Simulation summary

According to LDA, hafnium indium carbide MAX phase (+2.4% uniaxial strain along [1-100], other dimensions held) has a density of states N(E) averaged over approximately EF ± 0.2 eV of 0.253 states/eV per atom. At the optB88-vdW level, GePbCSn in Pmm2 shows an atomic volume of 24.8 Å3/atom. According to MACE-MPA-0 (machine-learned potential), beta-Sn in I41/amd has a single-crystal elastic constant C44 of 6.83 GPa and a Poisson's ratio (Voigt–Reuss–Hill average) of 0.378. In experiments on it, the C44 is 22 GPa (single crystal, ultrasonic) and the Poisson's ratio is 0.33 (beta (white tin)). According to PBE, the barium ruthenium tantalum oxide Ba2RuTaO6 in P4/mmm (+2% biaxial strain in the (001) plane) has an out-of-plane strain ε⊥ for the (001) orientation of -0.962 %. According to PBE+D3(BJ), a sheet of Sb2Te3 has an ionization potential of 5.00 eV. According to PET-OMat-S (machine-learned potential), Fe2CoPt5Ni2 in P4mm has a single-crystal elastic constant C44 of 105.3 GPa. At the PBEsol level, SbGaNP in Pm (+1.5% uniaxial strain along [001]) shows an a-axis lattice constant of 5.938 Å, a length of lattice vector b of 3.542 Å, a c-axis length of 7.106 Å, a mass per unit volume of 5.266 g cm⁻³, an average distance from each atom to its closest neighbor of 2.123 Å and a minimum first-shell coordination distance d_min of N of 1.862 Å. At the MACE-MPA-0 (machine-learned potential) level, HfCo2 in Fd-3m (-0.5% biaxial strain in the (001) plane) shows an E_strain of 0.440 meV atom⁻¹ and an average of the two in-plane principal stresses (tension taken as positive) of -1.044 GPa. At the rev-vdW-DF2 level, Mo2SeTe3 in P3m1 (-0.5% biaxial strain in the (0001) plane) shows an atomic volume of 24.1 Å3/atom. According to PBE, Al7P3Sb4 in Imm2 has a hole eff. mass (directional harmonic avg.) of 0.248 m_0. According to PBE, SiGe in P3m1 has an a-axis lattice constant of 3.952 Å, a c-axis length of 19.59 Å, a mass per unit volume of 3.787 g cm⁻³, an average distance from each atom to its closest neighbor of 2.417 Å and a shortest distance between silicon and a neighbouring atom of 2.383 Å. At the vdW-DF-C09 level, InBNSb in P3m1 (+2.4% biaxial strain in the (0001) plane) shows a calculated band gap Eg of 0.00 eV. At the PBEsol level, the zirconium tin selenide Zr5Sn3Se in P6_3/mcm (+0.8% biaxial strain in the (0001) plane) shows an a-axis lattice constant of 8.610 Å, a c-axis length of 5.955 Å, a mass per unit volume of 7.741 g cm⁻³, an average distance from each atom to its closest neighbor of 2.844 Å, a minimum first-shell coordination distance d_min of Zr of 2.703 Å and a maximum first-shell Zr–neighbour separation r_max of 3.193 Å. At the HSE06@PBE level, hexagonal barium bromide shows a calculated band gap Eg of 4.97 eV. According to optB88-vdW, WSnS2Se2 in P2/m (at 1 GPa) has an atomic volume of 22.5 Å3/atom. According to PET-MAD-S 1.6+D3(BJ) (machine-learned potential), SnSSe in P3m1 (on the lattice of GeSSe) has an isotropic shear modulus μ (Hill approximation) of 29.79 GPa, a modulus of elasticity (Hill average) of 78.77 GPa, a single-crystal elastic constant C11 of 180.5 GPa, a single-crystal elastic constant C12 of 69.63 GPa, a single-crystal elastic constant C13 of 34.63 GPa and a single-crystal elastic constant C33 of 85.25 GPa. According to PBE, Pb4S3Te in P-1 has an atomic volume of 29.0 Å3/atom. According to PBE, intermetallic Zr2CoSn4 in Cmcm has an atomic volume of 21.4 Å3/atom. At the PBEsol level, the barium lead niobium oxide BaPbNb2O6 in P4/mmm shows an atomic volume of 13.3 Å3/atom. According to PBEsol, In5PAsSb3 in R3m has an E_f of -0.08 eV atom⁻¹. At the MACE-MPA-0 (machine-learned potential) level, Cu (copper) in Cmcm shows an atomic volume of 12.6 Å3/atom. Experiment gives Cu (Fm-3m) a volume of 11.81 Å³/atom (diffraction). According to RPBE, ScMnO3 in R-3c has a magnetization M of 0.80 Bohr magnetons per atom. According to PBE, LaBiSc2O6 in P-3m1 has a CBM effective mass of 0.53 m_0. According to EAM (force field), intermetallic FePt3Pd2 in Pmmm has a bulk modulus K of 257 GPa. According to PBEsol, KPb2Cl5 (potassium lead chloride) in I4/mcm (at 3 GPa) has a calculated minimum vertical band gap of 3.443 eV. Measurements on KPb2Cl5 (monoclinic, P21/c) at ambient pressure find a band gap of 4.79 eV. At the HSE06@PBE level, berlinite (aluminum phosphate) shows a calculated band gap Eg of 7.74 eV. Measurements on AlPO4 (phase not stated) find an optical gap of 8.1 eV. According to PBE, TiCrS2 in P-3m1 has an average vF of 2.891 10⁵ m/s, a near-EF spin polarization of -10.66 % and a maximum local spin moment of 3.046 μ_B. At the GW (G0W0@PBE) level, ScAlGa2N4 in Pm (+1.8% shear strain between [001] and [100]) shows a calculated minimum vertical band gap of 3.928 eV. At the PBE level, HgCdSeTe in Pmm2 shows a ΔE (vs. I-4m2 phase) of -5.91 meV atom⁻¹. At the PBEsol level, the indium gallium aluminum nitride InGaAl2N4 in I-4 (-1.2% uniaxial strain along [100]) shows a calculated minimum vertical band gap of 2.338 eV. At the AM05 level, intermetallic MoCu in P4/nmm (on the lattice of TiCu) shows a density of states N(E) averaged over approximately EF ± 0.2 eV of 0.663 states/eV per atom and an average vF of 3.528 10⁵ m/s. At the PBEsol level, MgBaK2P2O8 in P-3m1 shows a ΘD (elastic) of 498.4 K.